Computed values

Re2AuCuO8 (I-4)
functional: DFT-PBEsol
mean atomic volume: 12.9 A^3/atom

magnesium metagermanate (MgGeO3) (Cm)
functional: DFT-PBE
mean atomic volume: 11.2 A^3/atom
measured: MgGeO3 (C2/c): volume = 10.88 Å³/atom (293 K, diffraction)

Cu7InO4 (P2/m), at 4 GPa
functional: DFT-PBEsol
mean atomic volume: 13.1 A^3/atom

Lu2CH2 (I-4m2)
functional: vdW-DF-cx
mean atomic volume: 19.4 A^3/atom

RuHfSrBaO6 (F-43m)
functional: DFT-PBE
mean atomic volume: 13.5 A^3/atom

ZrCl3 (P63/mcm)
functional: r2SCAN+D3(BJ)
mean atomic volume: 26.2 A^3/atom
measured: ZrCl3 (C2/m): volume = 40.84 Å³/atom (diffraction)

Mn3RuSe8 (R-3)
functional: DFT-PBEsol
mean atomic volume: 16.5 A^3/atom

α-germanium nitride
functional: DFT-PBE
mean atomic volume: 12.8 A^3/atom

LaLuO3 (P21/m), +1% biaxial strain in the (001) plane
functional: MACE-MPA-0 (machine-learned potential)
mean atomic volume: 14.7 A^3/atom

lithium zinc nitride (LiZnN) (P4/nmm)
functional: DFT-PBE
mean atomic volume: 10.5 A^3/atom
measured: LiZnN (F-43m): volume = 9.67 Å³/atom (diffraction)

Cu2La (P6/mmm), -0.5% biaxial strain in the (11-20) plane
functional: DFT-PBEsol
mean atomic volume: 19.7 A^3/atom
measured: unstrained Cu2La (P6/mmm): volume = 20.76 Å³/atom (diffraction)

ZrTaGe2 (Pmm2), at 10 GPa
functional: DFT-PBE
mean atomic volume: 17.2 A^3/atom

ZnAg6Si (Pmm2), +2.25% biaxial strain in the (001) plane
functional: DFT (r2SCAN)
mean atomic volume: 17.0 A^3/atom

Mg3S2Se (Cm)
functional: DFT (r2SCAN)
mean atomic volume: 23.7 A^3/atom

TiO2-II (Pbcn), +0.75% biaxial strain in the (100) plane
functional: Buckingham (force field)
mean atomic volume: 10.1 A^3/atom
measured: unstrained TiO2 (P42/mnm): volume = 10.41 Å³/atom (diffraction)

strontium iodide (SrI2) (Fm-3m)
functional: DFT-PBEsol
mean atomic volume: 41.2 A^3/atom
measured: SrI2 (Pbca): volume = 41.45 Å³/atom (diffraction)